Computed values

Task: estimate the r²SCAN result for YPdP (F4̄3m).
Answer: ρ_calc 6.194 g cm⁻³, average nearest-neighbor distance ⟨d_NN⟩ 2.701 Å, lattice parameter a 6.237 Å and average nearest-neighbor distance at the 4-coordinate P site 2.701 Å

Q: What does HSE06 give for ordered Cd₀.₄Hg₀.₄Zn₀.₂S (I4̄m2) (under biaxial strain of -0.5% in the (001) plane)?
A: The calculated band gap is 1.48 eV.

Q: What does GGA-PBEsol give for CdAt3 (C2)?
A: The average volume per atom is 44.0 Å^3/atom.

Task: estimate the HSE06 result for Si₄S₇O (P1).
Answer: average volume per atom 21.7 Å^3/atom

Task: estimate the HSE06 result for K₄GaBr₅ (I4) (under biaxial strain of +3% in the (001) plane).
Answer: calculated band gap 4.45 eV

Task: estimate the r²SCAN result for C₆N₆O₃ (P6₃/m) (under 1 GPa pressure).
Answer: calculated band gap 2.47 eV

Task: estimate the r²SCAN result for Ir (uniaxially strained by -0.75% along [111]).
Answer: mean density of states in a window of roughly ±0.2 eV centred on E_F 0.885 states/eV per atom, average electron speed at the Fermi level 8.125 10⁵ m/s, directionally averaged bare plasma frequency 10.81 eV, free-carrier plasma energy in the ab plane 10.81 eV, intraband plasma energy for polarisation parallel to the c axis 10.82 eV and direction-averaged ρλ 3.730 10⁻¹⁶ Ω m²
Experiment gives Ir (Fm-3m) a product of resistivity and mean free path of 3.8 10⁻¹⁶ Ω m² (film, 295 K, by Fuchs' model, Fuchs-Sondheimer fit of resistivity against thickness).

Task: estimate the GGA-PBEsol result for NbIr3 (Pm-3m) (+3% uniaxial strain along [110]).
Answer: average volume per atom 14.9 Å^3/atom
Experiment gives unstrained NbIr3 (Pm-3m) a volume of 14.75 Å³/atom (diffraction).

Q: What does LDA give for Ti₃GaC₂ (P6₃/mmc)?
A: The mean density of states in a window of roughly ±0.4 eV centred on E_F is 0.308 states/eV per atom.

Task: estimate the MACE-MPA-0+D3(BJ) (machine-learned potential) result for K2TaNbO6 (Cm).
Answer: E_form -2.77 eV atom⁻¹

Q: What does GGA-PBEsol give for ordered Zn₀.₈Hg₀.₂O (I4/m)?
A: The K_0 is 166 GPa.

Q: What does GGA-PBEsol give for LiO (P42/mnm) (at 20 GPa)?
A: The frequency of the lowest Γ-point optical mode (negative values denote imaginary frequencies) is -161.1 cm-1.

Task: estimate the r²SCAN result for Ca₂ZnNi₂ (Immm).
Answer: first-shell Zn bond distance (max.) 2.462 Å

Q: What does DD-r2SCANH give for ordered Sc₀.₅Al₀.₅N (P4/mmm) (under biaxial strain of -0.8% in the (001) plane)?
A: The calculated band gap is 1.74 eV.

Q: What does GW (G0W0 from r2SCAN) give for Pb3Cd2SeTe4 (R-3m)?
A: The calculated band gap is 0.51 eV.

Q: What does HSE06 give for PbSiN₂ (I4̄2d)?
A: The calculated E_g^dir is 1.550 eV.

Task: estimate the optB88-vdW result for CsH2I (Pmmn).
Answer: frequency of the lowest Γ-point optical mode (negative values denote imaginary frequencies) -196.8 cm-1

Q: What does HSE06 give for CsK₂I₃ (P3̄m1)?
A: The calculated E_g^dir is 4.808 eV.

Q: What does r²SCAN give for FeCoB2 (Imm2) (remark: without LO-TO splitting)?
A: The top zone-centre optical mode is 906 cm-1.

Q: What does MACE-MPA-0 (machine-learned potential) give for Nb₅Fe (P4/mmm) (under biaxial strain of +1.6% in the (001) plane)?
A: The strain energy E_s is 7.528 meV atom⁻¹ and the ⟨σ_∥⟩ (tension positive) is 4.313 GPa.

Task: estimate the SCAN+rVV10 result for NiAs-type ScTe (P6₃/mmc).
Answer: average volume per atom 25.5 Å^3/atom

Q: What does r²SCAN give for ordered Cs₀.₇₅Rb₀.₂₅PbBr₃ (Pm)?
A: The ρ_calc is 4.979 g cm⁻³, the average nearest-neighbor distance ⟨d_NN⟩ is 3.108 Å, the lattice parameter a is 9.791 Å, the unit-cell edge length b is 4.602 Å, the lattice parameter c is 16.82 Å and the conventional unit-cell parameter β is 90.01 °.

Task: estimate the LDA result for ordered Rb₀.₅K₀.₅Cl (Fm3̄m) (remark: without LO-TO splitting).
Answer: top zone-centre optical mode 149 cm-1

Task: estimate the HSE06 result for CdPbSe₂ (Pmc2₁).
Answer: calculated band gap 2.04 eV

Q: What does TASK give for K₆PbGeSe₆ (Cm) (remark: doubtful)?
A: The direction-averaged hole mass m_h (harmonic mean) is 0.863 m₀.

Q: What does GGA-PBEsol give for CaTi2Cu3 (P4/mmm)?
A: The K_0 is 94 GPa.

Q: What does r²SCAN give for RhIrAl2 (Fm-3m)?
A: The mean density of states in a window of roughly ±0.2 eV centred on E_F is 0.308 states/eV per atom, the average electron speed at the Fermi level is 4.580 10⁵ m/s, the G_H is 106.8 GPa, the modulus of elasticity (Hill average) is 278.1 GPa, the C11 is 337.7 GPa and the C12 is 182.4 GPa.

Q: What does r²SCAN give for CuIn (P6/mmm)?
A: The E_form is -0.05 eV atom⁻¹.

Q: What does HSE06 give for InScAlN₃ (C2/m)?
A: The calculated band gap is 3.22 eV.

Q: What does r²SCAN give for InMoO4F (C2/m) (+3% uniaxial strain along [001])?
A: The average volume per atom is 17.3 Å^3/atom.

Q: What does PBEsol+SOC give for CuBi2CrO6 (C2/m)?
A: The magnetic moment is 0.24 Bohr magnetons per atom.

Q: What does GGA-PBEsol give for WNi₂ (Cmcm)?
A: The E_form is -0.11 eV atom⁻¹.